Calculated properties

Within DFT (LDA), Rh (Fm-3m) is found to have a bulk modulus of 313 GPa. In the lab, Rh (Fm-3m) shows a bulk modulus of 280.1 GPa (fcc).
Ga₂AsSb (Pmm2, No. 25) was studied in SevenNet-0+D3(BJ) (machine-learned potential), where its volume per atom equals 25.6 Å3/atom.
La2I3Br3 (P-6) was studied in DFT-PBEsol, where its volume per atom equals 33.7 Å3/atom.
In₃GaSbAs₃ (R3m, No. 160) (+0.5% isotropic strain within the (0001) plane) was studied in MACE-MPA-0 (machine-learned potential), where its energy relative to the unstrained structure equals 0.465 meV/atom and its mean in-plane stress (negative in compression) equals 0.499 GPa.
BaTiTe₃ (P6₃/mmc, No. 194) (-1% isotropic strain within the (0001) plane) was studied in DFT-PBE, where its mean density of states in a window of roughly ±0.2 eV centred on EF equals 0.465 states/eV per atom, its energy relative to the unstrained structure equals 1.445 meV/atom and its mean in-plane stress (negative in compression) equals -0.701 GPa.
Ca₄Mg₇Zn (Amm2, No. 38) was studied in DFT (LDA), where its E_form equals -0.14 eV/atom.
Within DFT-PBEsol, LiAg₃O₂ (Ibam, No. 72) (+2.25% isotropic strain within the (001) plane) is found to have an energy relative to the unstrained structure of 5.153 meV/atom and a mean in-plane stress (negative in compression) of 2.856 GPa.
Within GFN1-xTB (tight binding), InN (F4̄3m, No. 216) (-4.5% biaxial strain in (001), no Poisson relaxation) is found to have an energy relative to the unstrained structure of 42.01 meV/atom and a mean in-plane stress (negative in compression) of -9.529 GPa.
Within LDA (VWN), PtNi₃Al₄ (P4/mmm, No. 123) (+3.6% shear deformation between [001] and [110]) is found to have a theoretical E_gap of 0.00 eV.
Within DFT (LDA), hexagonal K₃Bi (P6₃/mmc, No. 194) is found to have a volume per atom of 41.4 Å3/atom. Measurements on it find a volume of 45.17 Å³/atom (diffraction).
CdZnW₂O₈ (P2, No. 3) was studied in PET-OMAD-S (machine-learned potential), where its bulk modulus equals 132 GPa.
FePb2TaO6 (Fm-3m) (-2% uniaxial strain along [001]) was studied in PET-OMat-S (machine-learned potential) (remark: not the ground state), where its energy relative to the unstrained structure equals 2.803 meV/atom and its σ_uniaxial (tensile > 0) equals -3.866 GPa.